DFT results

When RuRh2Pt (I-4m2) (+1.5% uniaxial strain along [001]) is calculated with rev-vdW-DF2, the average volume per atom is 14.3 Å3/atom. We ran r²SCAN on tetragonal AgBa$_{2}$Sr (P4/mmm, #123) and found that its average volume per atom is 47.1 Å3/atom. When YScGe2 (Amm2) is calculated with MS-B86bl, the average volume per atom is 21.1 Å3/atom. We ran AM05 on tetragonal AgF$_{5}$ORb$_{2}$Zr (I4mm, #107) and found that its average volume per atom is 18.6 Å3/atom. When triclinic AgCuSSiTe$_{3}$Zn (P1, #1) (-0.8% (001) biaxial strain) is calculated with GGA-PBEsol, the average volume per atom is 24.9 Å3/atom. When monoclinic HfO$_{4}$Sn (P2$_{1}$/c, #14) is calculated with r²SCAN, the average volume per atom is 12.4 Å3/atom. We ran r2SCAN+rVV10 on monoclinic AlBInP$_{3}$ (Cm, #8) and found that its average volume per atom is 18.5 Å3/atom. When tetragonal GaLiPdZr (I$\bar{4}$m2, #119) is calculated with r²SCAN, the average volume per atom is 15.6 Å3/atom. We ran GGA-PBEsol on tetragonal MgSrZn (P4/nmm, #129) and found that its average volume per atom is 27.2 Å3/atom. We ran PET-OMAD-S (machine-learned potential) on triclinic Ag$_{4}$S$_{5}$Se$_{3}$Si$_{2}$Zn$_{2}$ (P1, #1) (uniaxial strain ε = +3% along [100]) and found that its average volume per atom is 21.6 Å3/atom. We ran GGA-PBEsol on TiGeTe (P4/nmm) and found that its average volume per atom is 18.8 Å3/atom. When trigonal B$_{2}$Ba$_{4}$BrClO$_{6}$ (P3m1, #156) is calculated with HSE, the average volume per atom is 20.6 Å3/atom. We ran DFT-LDA on cubic Co$_{3}$NiRu$_{4}$ (Im$\bar{3}$m, #229) and found that its average volume per atom is 11.7 Å3/atom. We ran r2SCAN-L on monoclinic AlGaN$_{2}$ (P2/m, #10) and found that its average volume per atom is 8.9 Å3/atom. When monoclinic As$_{2}$O$_{7}$Zn$_{2}$ (C2/c, #15) is calculated with GGA-PBEsol, the average volume per atom is 12.4 Å3/atom. When monoclinic CN$_{4}$Na$_{4}$Si (C2/m, #12) is calculated with GGA-PBEsol, the average volume per atom is 14.2 Å3/atom. We ran r²SCAN on trigonal As$_{2}$K$_{3}$Na$_{2}$Rb (P3m1, #156) and found that its average volume per atom is 33.2 Å3/atom. We ran AM05 on NiCu4 (I4/m) and found that its average volume per atom is 11.1 Å3/atom. When Ga5B3As8 (R3m) is calculated with r²SCAN, the average volume per atom is 19.3 Å3/atom. We ran HISS+SOC on monoclinic Au$_{2}$Cu$_{2}$O$_{4}$PbSn (C2, #5) and found that its average volume per atom is 16.1 Å3/atom. In the lab, unstrained Al4CO4 (Cmc21) shows a volume of 12.46 Å³/atom (diffraction). When orthorhombic Al$_{4}$CO$_{4}$ (Cmc2$_{1}$, #36) (uniaxial strain ε = +0.75% along [001]) is calculated with r²SCAN, the average volume per atom is 12.4 Å3/atom. When Y6Ge3SeS2 (C2/m) is calculated with r²SCAN, the average volume per atom is 24.1 Å3/atom. When cubic InTa$_{3}$ (Pm$\bar{3}$n, #223) is calculated with MS-PBEl, the average volume per atom is 18.4 Å3/atom. When tetragonal Au$_{5}$V (P4/mmm, #123) is calculated with HSE (remark: not the ground state; doubtful), the average volume per atom is 16.8 Å3/atom.